First-principles data

At the PBE level, the lanthanum yttrium aluminum oxide LaYAl₂O₆ [P4/mmm] shows a cell parameter a of 3.768 angstrom, a c lattice constant of 7.534 angstrom, a theoretical density of 5.865 g cm⁻³ and an avg. NN distance rNN of 2.028 angstrom.
According to r2SCAN, the ruthenium niobium oxide RuNbO₄ [Cmmm] has a density of states N(E) averaged over approximately EF ± 0.2 eV of 0.578 states/eV per atom.
According to PBEsol, CuRu₃Al₂ intermetallic [P3̄m1] (constrained to the NbRu₃Al₂ lattice) has a density of states N(E) averaged over approximately EF ± 0.2 eV of 1.239 states/eV per atom.
As measured, unstrained Ga (Cmce) has a band gap of 0 eV (a metal, no gap). According to PBE, Ga [Cmce] (+2.4% [010] uniaxial strain) has a calculated E_gap of 0.0 eV.
At the LDA level, B2 IrAl shows a volume of 13 Å³/atom.
In experiments on Ti0.5Zr0.5O2 (alloy, Pbcn), the band gap is 3.65 eV (diffuse reflectance at room temperature). At the GW (G₀W₀@PBE) level, ordered Ti₀.₅Zr₀.₅O₂ [R3̄m] shows a calculated minimum vertical band gap of 3.217 eV.
According to HSE06, In2 S1 Se2 [P3̄m1] has a calculated minimum vertical band gap of 1.282 eV.
At the PBEsol level, the scandium cadmium indium oxide ScCd₂InO₅ [P6₃/mmc] shows a lowest zone-center optical phonon frequency (negative if imaginary) of 21.33 cm⁻¹.
At the PET-MAD-S 1.6 (machine-learned potential) level, C1 Pb1 Sn1 V1 [Pmm2] shows a formation energy of 0.6 eV per atom.
At the PBE+D4 level, AuBr [P42/ncm] shows a calculated E_gap of 1.5 eV.
According to LAK, hcp Al [P6₃/mmc] has a density of states N(E) averaged over approximately EF ± 0.2 eV of 0.367 states/eV per atom and a mean magnitude of the group velocity on the Fermi surface of 15.53 10⁵ m/s.
According to PET-MAD-S 1.6 (machine-learned potential), Sc2InAlN4 [I-4m2] (+1.6% biaxial strain in the (100) plane, other dimensions held) has a strain energy per atom of 8.526 meV per atom and an average in-plane stress (tensile positive) of 7.448 GPa.
According to PBEsol, Al1 As1 In2 P2 [Cm] has a shortest center-to-vertex distance in the Al coordination polyhedron of 2.360 angstrom and a distance from aluminum to the furthest atom in its first coordination sphere of 2.453 angstrom.
According to PBE0@PBE, C1 Cl2 P2 Sr2 [C2/m] ((001) biaxial strain, ε = -3%) has a calculated minimum vertical band gap of 3.039 eV.
According to r2SCAN+rVV10, ordered Sn₀.₅Ge₀.₅Se₂ [P3̄m1] has a formation energy of -0.3 eV per atom.
According to PBE+U, the europium indium fluoride EuInF₅ [P2₁2₁2₁] has a net spin moment of 1.0 μB/atom.
According to LDA, Mg1 O1 S1 Sr1 [R3m] (at p = 4 GPa) has a calculated E_gap of 2.2 eV.
According to r2SCAN, Hf3TiO8 [Cmmm] has a theoretical density of 9.557 g cm⁻³, an avg. NN distance rNN of 2.133 angstrom, a cell parameter a of 7.031 angstrom, a lattice constant b of 9.962 angstrom, a c lattice constant of 3.529 angstrom and an average Ti-site bond length (8 nearest neighbors) of 2.124 angstrom.
According to WC, MnFeCo₃Pt₃ intermetallic [R3̄m] (constrained to the MnFeCo₃Ni₃ lattice) has a net spin moment of 1.0 μB/atom.
According to PBE, TiPt₂Pd intermetallic [P4mm] has a formation energy of -0.5 eV per atom.
According to PBEsol, the yttrium cobalt titanium oxide Y₂CoTiO₆ [Fm3̄m] has a net spin moment of 0.1 μB/atom.
At the PBE+U level, Rb2K2Mn3O5 [P-1] shows a cell parameter a of 6.406 angstrom, a lattice constant b of 8.988 angstrom and a c lattice constant of 9.069 angstrom.
At the LDA level, Ga2 Ge2 O5 [P3̄m1] shows a formation energy of -1.4 eV per atom.
According to SCAN, the platinum nickel silicide PtNi₂Si₆ [P3̄m1] has a density of states N(E) averaged over approximately EF ± 0.2 eV of 0.262 states/eV per atom.